Task: estimate the DFT-PBEsol result for LiO (P42/mnm).
Answer: cell volume per atom 9.7 A^3/atom
In experiments on LiO (P63/mmc), the volume is 8.47 Å³/atom (diffraction).

Task: estimate the PET-MAD-S 1.6 (machine-learned potential) result for HfVWSi6 (Fmm2).
Answer: cell volume per atom 13.9 A^3/atom

Task: estimate the MS0 result for HfAuCuAl (F-43m).
Answer: cell volume per atom 16.0 A^3/atom

Task: estimate the DFT-r2SCAN result for B3 ZnO.
Answer: cell volume per atom 11.9 A^3/atom
Experiment gives ZnO (P63mc) a volume of 11.90 Å³/atom (298 K, diffraction).

Q: What does DFT-HSE06 give for CuBa2 (C2/m)?
A: The cell volume per atom is 41.9 A^3/atom.

Q: What does DFT-PBEsol give for IrTa2Ti (P4_2/mmc)?
A: The cell volume per atom is 16.2 A^3/atom.

Q: What does DFT-r2SCAN give for SiGe9 (I-4m2)?
A: The cell volume per atom is 22.5 A^3/atom.

Q: What does SOGGA11 give for spinel CdIn2O4 (Fd-3m) (-1.2% biaxial strain in the (111) plane)?
A: The cell volume per atom is 14.5 A^3/atom.
As measured, unstrained CdIn2O4 (Fd-3m) has a volume of 13.75 Å³/atom (diffraction).